Computed values

| Formula | Space group | Case | Method | Remark | Result | measured |
|---|---|---|---|---|---|---|
| NaPd3H | Pm-3m | - | r²SCAN | - | crystal density 8.70 g cm⁻³; E_hull (compound itself excluded from the hull) 39 meV per atom; E_coh 3.27 eV atom⁻¹; electronic density of states at the Fermi level N(EF) 0.65 per eV per atom | - |
| monoclinic AlSeCl | P21/c | - | r2SCAN+rVV10 | - | maximum zone-center phonon frequency without the nonanalytic correction 523 cm-1; wavenumber of the most intense Raman band in the 120–400 cm⁻¹ region 211 cm-1; Raman scattering efficiency of the strongest peak in the 120–400 cm⁻¹ range 426.5 10⁻⁹ per cm and steradian; total Raman efficiency S_tot in the 120–400 cm⁻¹ window without LO lines 550.7 10⁻⁹ per cm and steradian; fraction of the full spectrum's integrated Raman intensity due to the strongest line from 120 to 400 cm⁻¹ 59 % | - |
| cubic HfRe2 | Fd-3m | - | r²SCAN | - | formation energy per atom -0.39 eV atom⁻¹ | - |
| tetragonal Li3InP2 | I-42d | - | r²SCAN | - | crystal density 3.03 g cm⁻³ | - |
| Na2Cd2SnAs | P4mm | - | r²SCAN | - | intrinsic (phonon-limited) resistivity along the easy transport direction at room temperature 21.31 micro-ohm cm; ratio of the resistivity along the least conductive direction to that along the most conductive 28.20; r2SCAN electron-phonon resistivity at 77 K in the Ziman approximation 7.18 micro-ohm cm; r2SCAN relative temperature coefficient of the electron-phonon resistivity, d(ln ρ)/dT, at room temperature 0.34 % per K; electron transport lifetime τtr at room temperature (Drude model, r2SCAN) 11.1 fs; plasma energy ħω_p (r2SCAN) 3.75 eV | - |
| monoclinic Cs3BAs2 | C2/c | - | r2SCAN+rVV10 with independent particles and HSE06's gap, where absorption reaches 1 per μm | by direct transitions alone, 0.10 eV above the indirect gap | absorption onset (α = 1 μm⁻¹) 2.40 eV | - |
| monoclinic NaBeBO3 | Cc | - | r2SCAN+rVV10 | - | formation energy per atom -2.51 eV atom⁻¹ | - |
| tetragonal Cs2GeI4 | I4/mmm | - | r2SCAN+rVV10 | - | formation energy per atom -1.17 eV atom⁻¹ | - |
| tetragonal SnF2 | P42/mnm | - | r²SCAN | - | atomic volume 19.0 Å^3/atom | SnF2 (P212121): volume 18.11 Å³/atom (diffraction) |
| hexagonal Ti2B2N | P63/mmc | - | r²SCAN | - | formation energy per atom -1.36 eV atom⁻¹ | - |
| orthorhombic Na2PtP | Cmcm | - | GGA-PBEsol | - | formation energy per atom -0.47 eV atom⁻¹ | - |
| cubic BaI2 | Fm-3m | - | r2SCAN+rVV10 | - | atomic volume 46.7 Å^3/atom | BaI2 (Pnma): volume 42.18 Å³/atom (diffraction) |
| orthorhombic Rb2LiNbO4 | Cmc21 | - | r²SCAN | - | calculated electronic band gap 4.60 eV | - |
| monoclinic Al2Te5 | C2/m | - | HSE | - | calculated minimum direct band gap 1.85 eV | - |
| hexagonal KHoS2 | P63/mmc | temperature: 300, carriers: holes, doping: 19 | r2SCAN's bands with HSE06's correction to the gap (with spin-orbit coupling) | 4f levels left out | bandgap calculated with spin–orbit coupling (SOC) 3.14 eV | - |
| tetragonal TlCuSe | P4/nmm | - | HSE | - | atomic volume 24.2 Å^3/atom | - |
| Heusler Co2VSi | - | - | r²SCAN | - | formation energy per atom -0.47 eV atom⁻¹ | - |
| tetragonal Li2BaSiSe4 | I-42m | - | r2SCAN+rVV10 | - | m*_DOS,e 0.40 mₑ; m*e along the lightest axis 0.35 mₑ; heaviest principal electron mass 0.44 mₑ; splitting between the lowest and next conduction bands at the conduction band minimum 1.83 eV; density of states effective mass of holes mdh 0.76 mₑ; hole effective mass in the lightest direction 0.70 mₑ | - |
| NaLiPd2 | P-6m2 | - | phonons alone in r2SCAN, at 300 K | - | r2SCAN electron mean free path at room temperature 41.7 nm | - |
| rhombohedral CuSi4P3 | R3m | - | r²SCAN | - | crystal density 3.05 g cm⁻³; E_hull (compound itself excluded from the hull) 79 meV per atom; E_coh 4.22 eV atom⁻¹; electronic density of states at the Fermi level N(EF) 0.02 per eV per atom | - |
| orthorhombic LaPdH4 | Cmcm | - | PBEsol, from the Fermi surface | - | average plasma frequency 3.64 eV | - |
| KAl2As2 | R-3m | - | r2SCAN+rVV10 | - | magnetic moment 0.00 Bohr magnetons per atom | - |
| orthorhombic ScOCl | Pmmn | - | r²SCAN | - | vertical energy spacing from the valence band edge to the next band below 0.13 eV; smallest vertical gap to the next band up among states near the conduction band edge 0.00 eV; minimum energy spacing between the highest and second-highest valence bands near the band edge 0.00 eV; larger of the average electron and hole effective masses in r2SCAN 2.06 mₑ; heavier-to-lighter carrier mean effective mass ratio (r2SCAN) 1.10 | - |
| trigonal Li2CuZn3 | P-3m1 | - | PBEsol, at 300 K with vibrations | - | atomic volume at room temperature with phonon contributions (PBEsol) 13.16 Å^3/atom | - |
| NaCuTe | P-6m2 | - | HSE | - | calculated minimum direct band gap 1.57 eV; bandgap calculated with spin–orbit coupling (SOC) 0.93 eV | - |
| SrSn2 | P-3m1 | - | r²SCAN | - | crystal density 5.43 g cm⁻³; E_hull (compound itself excluded from the hull) 12 meV per atom; E_coh 3.36 eV atom⁻¹; electronic density of states at the Fermi level N(EF) 0.09 per eV per atom | - |
| celestine (SrSO4) | - | - | HSE | - | magnetic moment 0.00 Bohr magnetons per atom | - |
| tetragonal NaBa2BiO | P4/mmm | - | GGA-PBEsol | - | isochoric thermal pressure coefficient γV at room temperature calculated with PBEsol 2.47 MPa/K; (∂T/∂P)_S at room temperature from PBEsol 13.1 K/GPa | - |
| Li2TlLuO4 | I-4m2 | element: Li | r2SCAN, harmonic | - | lowest optical phonon frequency ω_opt(Γ) in r2SCAN (< 0 if imaginary) 41 cm-1; highest Γ-point phonon frequency without LO-TO splitting (r2SCAN) 505 cm-1; minimum r2SCAN phonon frequency at cell-doubling zone-boundary points (negative if imaginary) -34 cm-1; wavenumber of the largest imaginary mode at the r²SCAN level (written as negative, 0 if absent) -34 cm-1; highest lattice vibrational frequency from the r2SCAN meta-GGA 628 cm-1 | - |
| orthorhombic K5Na5Tl2O8 | Pmc21 | temperature: 300 | Boltzmann equation in r2SCAN | - | average lattice thermal conductivity at room temperature from the Boltzmann transport equation with r2SCAN 0.84 W/mK; lowest directional κL at room temperature (r2SCAN, phonon BTE) 0.66 W/mK; κL,max/κL,min at room temperature (r2SCAN, BTE) 1.54; r2SCAN average phonon linewidth-to-frequency ratio at room temperature 6.5 %; r2SCAN coherence fraction κC/(κP + κC) at room temperature 52 % | - |
| tetragonal RbBrClF | P4mm | - | at 0 K, r2SCAN | - | largest component of the clamped Pockels tensor 9.97 pm/V; maximum clamped electro-optic figure of merit n³r 77.7 pm/V; maximum ratio of clamped n³r to the dielectric constant in the field direction 5.57 pm/V | - |
| otavite (CdCO3) | R-3c | - | r2SCAN, of the electrons alone, at long wavelengths | - | refr. index 1.769; optical birefringence 0.221 | refractive index 1.612 (otavite, calcite type, at 589 nm, along c) |